Computed values

In<sub>2</sub>PbO<sub>5</sub>(110) (Cmcm) by r2SCAN => surface formation energy 0.74 J m-2
Pd5HgZn2 (I4/mmm) by the Boltzmann equation for a metal (on r2SCAN's electron-phonon coupling, with PBEsol's spin-orbit correction) => r2SCAN electron mean free path at 300 K, including any spin-orbit correction 25.5 nm, ρ<sub>ph</sub>(300 K) from r2SCAN with any SOC correction 8.25 uOhm cm, r2SCAN resistivity of a square wire of width 8 nm at 300 K, including any spin-orbit correction 29.4 uOhm cm, τ<sub>Drude</sub>(300 K) 32.0 fs, resistivity anisotropy ρ<sub>max</sub>/ρ<sub>min</sub> (r2SCAN, with any spin-orbit correction) 1.54, electrical resistivity due to phonon scattering at 300 K in the direction of highest conductivity (r²SCAN plus any spin-orbit coupling correction) 7.28 uOhm cm
W<sub>2</sub>Ti<sub>3</sub>O<sub>12</sub> (Pbcn) by r2SCAN, quasi-harmonic to first order => r²SCAN linear thermal expansion coefficient α<sub>c</sub> at 300 K -7.7 ppm/K
vanadium monosulfide (P6<sub>3</sub>/mmc) by r2SCAN => average volume per atom 15.7 Å³/atom [measured: volume 14.21 Å³/atom (diffraction)]